Calculated properties

compound	symmetry	system	method	result	experimental value
magnesium tin oxide MgSn₅O₆	P4mm	-1.2% biaxial strain in the (001) plane	MACE-MPA-0+D3(BJ) (machine-learned potential)	elastic strain energy 2.428 meV atom⁻¹; mean in-plane stress (negative in compression) -1.847 GPa	-
InGaAl2O6	R3	-1.6% biaxial strain in the (0001) plane	PBE	lattice parameter along the a axis 5.002 Å; unit cell dimension c 13.72 Å; crystallographic density Dx 5.604 g/cm³; average nearest-neighbor distance ⟨dNN⟩ 1.923 Å; shortest In–X distance (X in the first shell) 2.079 Å; maximum first-shell In–neighbour separation r_max 2.276 Å	-
WMo3O12	Pm	-1.2% uniaxial strain along [100]	HSE06@PBE	calculated energy gap 2.63 eV	-
Cd2SSe	C2/m	-0.75% biaxial strain in the (100) plane	WC	D(E) averaged from about 0.2 eV below to about 0.2 eV above EF 0.093 states/eV per atom; elastic strain energy 0.835 meV atom⁻¹; mean in-plane stress (negative in compression) -0.824 GPa	-
GaTe (gallium telluride)	-	freestanding sheet, +2.4% biaxial strain in its plane	r2SCAN	elastic strain energy 9.819 meV atom⁻¹; average in-plane stress σ2D (+ tensile, − compressive) 1.764 N/m	-
indium gallium nitride InGa₃N₄	P3m1	-1% uniaxial strain along [0001]	PBE+D3(BJ)	direction-averaged hole mass mh (harmonic mean) 0.421 mₑ	-
InBi (indium bismuthide)	Immm	-	LDA	cell volume per atom 28.3 Å^3/atom	InBi (P4/nmm): volume 29.88 Å³/atom (diffraction)
rock-salt zirconium nitride	-	-	PBE	E_form -1.76 eV atom⁻¹	formation enthalpy -364.9 kJ/mol (NaCl type, 298 K)